tetragonal TlSe (I4/mcm) | DFT (r2SCAN) | electron DOS mass: 0.62 m_0 | m*e along the lightest axis: 0.19 m_0 | largest principal value of the conduction-band effective mass tensor: 0.29 m_0 | energy separation to the next conduction band at the CBM: 1.59 eV | m*_DOS,h: 0.56 m_0 | hole effective mass in the lightest direction: 0.40 m_0 [observed: electron mass = 0.3 m_e (conductivity and Hall effect), hole mass = 0.6 m_e (tetragonal, density-of-states)]
Hg2ZrF8 (I-42m) | DFT (r2SCAN) | mass density: 6.85 g/cc | E_compound − E_competing phases: 30 meV/atom | energy of cohesion: 3.94 eV/atom